First-principles data

r²SCAN predicts that rocksalt ScSe has a volume of 20.4 Å^3/atom. As measured, it has a volume of 20.09 Å³/atom (diffraction).

HSE predicts that Ga4V2O9 in P-3c1 has a maximum local moment m_max of 1.53 Bohr magnetons, a magnetic polarization J of 0.00 T and an energy change from FM to the most stable non-FM ordering of -3 meV per magnetic atom.